We ran PBEsol on Al2SiO5 (C2/c) and found that its E_f is -2.98 eV/atom. In experiments on Al2SiO5 (phase not stated), the formation enthalpy is -2590.3 kJ/mol (298 K).
When HfTiMo2N4 (Pmm2) is calculated with SevenNet-0 (machine-learned potential), the lowest zone-center optical phonon frequency (negative if imaginary) is 73.29 1/cm.
We ran SevenNet-0 (machine-learned potential) on PtPd4RuSi3 (Pm) and found that its E_f is -0.61 eV/atom.
When AsF4I (P4/nmm) (in the unit cell of PF4I) is calculated with LDA, the calculated minimum direct band gap is 0.166 eV.
When SnGe2SiO8 (P3) (at 10 GPa) is calculated with PBE, the directional harmonic mean hole mass ⟨1/m_h*⟩⁻¹ is 1.775 m_e.
We ran r²SCAN on silver chromium disulfide (R3m) and found that its mean atomic volume is 18.3 Å^3/atom. When it is measured, the volume is 17.93 Å³/atom (4 K, diffraction).
When ZnCdIn4Se8 (C2) (uniaxially strained by +1% along [001], zero transverse strain) is calculated with r²SCAN, the average electron effective mass is 0.15 m_e.
We ran SevenNet-0 (machine-learned potential) on Nb2ZrO6 (Immm) and found that its E_f is -2.64 eV/atom.
When lutetium niobate (P-4m2) (in the unit cell of ScNbO4) is calculated with MS2, the calculated band gap E_g is 1.49 eV.
When L12 yttrium trialuminide is calculated with PBEsol, the mean atomic volume is 18.8 Å^3/atom.
When HfTiVN3 (P3m1) (under biaxial strain of +1.6% in the (11-20) plane) is calculated with PBE (remark: doubtful), the lattice parameter a is 3.104 Å, the c-axis length is 7.493 Å, the ρ_calc is 8.598 g/cm3, the mean nearest-neighbour distance is 2.145 Å, the shortest bond length from V to its first coordination sphere is 2.110 Å and the maximum distance from V to its first-shell neighbors is 2.177 Å.
We ran PBE on CdSiNSb (P3m1) ([1-100] axis strained uniaxially by +1.5%) (remark: without LO-TO splitting) and found that its highest phonon wavenumber at q = 0 (without LO–TO splitting) is 835 1/cm.
We ran PBEsol on V2W2CN3 (Pmm2) (+1% biaxial strain in the (001) plane) and found that its density of electronic states g(E) within roughly 0.2 eV on either side of the Fermi level is 0.298 states/eV per atom, its strain energy is 4.609 meV per atom and its average of the two in-plane principal stresses (tension taken as positive) is 8.230 GPa.
When Al8AsP3Sb4 (R3m) ([11-20] axis strained uniaxially by +1%) is calculated with PBEsol, the calculated minimum direct band gap is 0.277 eV.
We ran rVV10 on AlB2P3 (P3m1) and found that its density of electronic states g(E) within roughly 0.4 eV on either side of the Fermi level is 0.172 states/eV per atom.
We ran PBE on MnPt6Ni5 (P4/mmm) (+2% biaxial strain in the (001) plane) and found that its magnetic moment is 0.81 Bohr magnetons per atom.